{"formula": "SnGe", "sg": "P63mc", "xc": "MACE-MPA-0 (machine-learned potential)", "remark": "without LO-TO splitting", "highest zone-center phonon [cm-1]": 190}
{"formula": "cubic dipotassium sodium aluminum hexafluoride", "sg": "Fm-3m, No. 225", "case": "-1% (111) biaxial strain", "xc": "r²SCAN", "lowest optical phonon at the zone centre (negative if imaginary) [cm⁻¹]": 61.55, "mean electronic relative permittivity": 1.954, "long-wavelength refractive index (mean over directions)": 1.398, "birefringence (extraordinary less ordinary index)": 0.000, "expt.": "unstrained K2NaAlF6 (Fm-3m): refractive index 1.376 (at 589 nm)"}
{"formula": "monoclinic SnGeBi2Sb2Se8", "sg": "P2, No. 3", "xc": "MACE-MPA-0 (machine-learned potential)", "formation energy [eV/atom]": -0.25}
{"formula": "NiSi", "sg": "P63/mmc", "xc": "PET-OMat-S (machine-learned potential)", "formation energy [eV/atom]": -0.04, "expt.": "NiSi (Pnma): formation enthalpy -89.6 kJ/mol (298 K)"}
{"formula": "FeCoPtNi", "sg": "Pmmm", "case": "+2% biaxial strain in the (001) plane, other dimensions held", "xc": "PBE", "density of states within about 0.2 eV of the Fermi level [states/eV per atom]": 0.747, "spin polarisation near the Fermi level [%]": -55.61, "largest spin moment on one atom [μB]": 2.952, "energy relative to the unstrained cell [meV/atom]": 13.82, "mean in-plane stress, positive in tension [GPa]": 8.322}
{"formula": "orthorhombic Ti2VMn2Zn3", "sg": "Amm2, No. 38", "case": "+1% (001) biaxial strain", "xc": "revPBE", "remark": "doubtful", "magnetic moment [μB/atom]": 0.47}
{"formula": "monoclinic Sn3Ge3N8", "sg": "Pm, No. 6", "xc": "PBE0@PBE", "calculated smallest direct gap [eV]": 2.766}
{"formula": "YZn4Al8", "sg": "I4/mmm", "xc": "PET-OMat-S (machine-learned potential)", "elastic constant C44 [GPa]": 18.59, "Poisson's ratio (Hill average)": 0.406, "longitudinal speed of sound in a polycrystal [km/s]": 4.681, "transverse speed of sound in a polycrystal [km/s]": 1.866, "elastic Debye temperature [K]": 244.2}
{"formula": "tetragonal BaSr2Nb3O9", "sg": "P4/mmm, No. 123", "case": "+2.4% (110) biaxial strain", "xc": "r²SCAN", "strain normal to the (110) plane [%]": -1.933}
{"formula": "GdSO4F", "sg": "Pnma", "xc": "PBE+U", "magnetic moment [μB/atom]": 1.00}
{"formula": "monoclinic Ga3ScO6", "sg": "Cm, No. 8", "case": "-1.2% (001) biaxial strain", "xc": "PBEsol", "energy relative to the unstrained cell [meV/atom]": 3.307, "mean in-plane stress, positive in tension [GPa]": -3.646}
{"formula": "P-aurous bromide", "xc": "r²SCAN+rVV10", "remark": "doubtful", "hole mass (harmonic mean over directions) [m_e]": 0.704}
{"formula": "GeSn3C4", "sg": "R3m", "xc": "PET-MAD-S 1.6 (machine-learned potential)", "formation energy [eV/atom]": 1.03}
{"formula": "rhombohedral LaLuAl2O6", "sg": "R32, No. 155", "case": "+2% (0001) biaxial strain", "xc": "PBE+D3(BJ)", "electron effective mass [m_e]": 0.41}
{"formula": "cubic silver tantalate", "sg": "Pm-3m, No. 221", "case": "+1.5% (001) biaxial strain", "xc": "PBEsol", "hole mass (harmonic mean over directions) [m_e]": 1.580, "energy relative to the unstrained cell [meV/atom]": 8.223, "mean in-plane stress, positive in tension [GPa]": 7.071}
{"formula": "orthorhombic W2Se3Te", "sg": "Pmn21, No. 31", "xc": "LDA", "remark": "doubtful: it includes the strain energy of another functional's geometry", "formation energy [eV/atom]": -0.47}
{"formula": "tetragonal Ti2RhAl", "sg": "P4/mmm, No. 123", "xc": "MACE-MPA-0 (machine-learned potential)", "remark": "doubtful: it relaxed to a cell whose proportions differ from the given one's by over 8%", "formation energy [eV/atom]": -0.58}
{"formula": "monoclinic BiGaTa2Se8", "sg": "P2, No. 3", "xc": "LDA", "remark": "doubtful: it includes the strain energy of another functional's geometry", "formation energy [eV/atom]": -0.51}
{"formula": "Y2NiSi3", "sg": "P6/mmm", "xc": "PBE", "volume [Å³/atom]": 18.5}
{"formula": "triclinic Se5S", "sg": "P1, No. 1", "case": "uniaxial [001] strain of -1%", "xc": "r²SCAN+D3(BJ)", "lattice constant b [Å]": 6.515, "lattice constant c [Å]": 6.495, "density [g/cm³]": 4.430, "mean distance to the nearest neighbour [Å]": 2.302, "shortest distance from S to its first shell of neighbours [Å]": 2.228, "longest distance from S to its first shell of neighbours [Å]": 2.233}
{"formula": "cubic NaAg2", "sg": "Fd-3m, No. 227", "xc": "r²SCAN", "volume [Å³/atom]": 20.7, "expt.": "volume 20.72 Å³/atom (diffraction)"}
{"formula": "trigonal NaYMn3O8", "sg": "P3m1, No. 156", "xc": "r²SCAN", "largest spin moment on one atom [μB]": 2.910}
{"formula": "CdF2", "case": "sheet", "xc": "PBE", "mean in-plane Young's modulus of the sheet [N/m]": 37.63}
{"formula": "orthorhombic HfZrO3S", "sg": "Pmm2, No. 25", "xc": "PBE0@PBE", "calculated smallest direct gap [eV]": 3.554}
{"formula": "layered hexagonal AlN", "sg": "P63/mmc", "case": "started as P63/mmc", "xc": "GW (G0W0@PBE)", "calculated smallest direct gap [eV]": 4.576, "expt.": "AlN (F-43m): smallest direct gap 5.93 eV (film, spectroscopic ellipsometry)"}
{"formula": "Mg6SnZnSe8", "sg": "C2/m", "case": "-3% biaxial strain in the (001) plane", "xc": "PBE", "remark": "doubtful: the gap is so narrow that the bands may be inverted", "electron effective mass [m_e]": 0.29}
{"formula": "hexagonal WMoO4", "sg": "P-6m2, No. 187", "xc": "PBE+D3(BJ)", "remark": "doubtful", "mean electronic relative permittivity": 9.318, "long-wavelength refractive index (mean over directions)": 3.053}
{"formula": "rhombohedral AlGaSe2Te", "sg": "R3m, No. 160", "xc": "PBE+D3(BJ)", "density of states at the Fermi level [states/eV per atom]": 0.266}
{"formula": "PtCu6", "sg": "R-3m", "case": "at 10 GPa", "xc": "revTPSS", "calculated band gap [eV]": 0.00}
{"formula": "rhombohedral Li2BiNbO6", "sg": "R3, No. 146", "xc": "PBE", "remark": "doubtful", "hole mass (harmonic mean over directions) [m_e]": 2.394}
{"formula": "orthorhombic CoPt2Ni", "sg": "Cmmm, No. 65", "case": "biaxially strained by +2% in the (010) plane, cell otherwise fixed", "xc": "PET-OMat-S (machine-learned potential)", "energy relative to the unstrained cell [meV/atom]": 14.23, "mean in-plane stress, positive in tension [GPa]": 8.226}
{"formula": "monoclinic YScGa2N4", "sg": "Cm, No. 8", "case": "at 3 gigapascals", "xc": "HSE06", "calculated band gap [eV]": 2.42}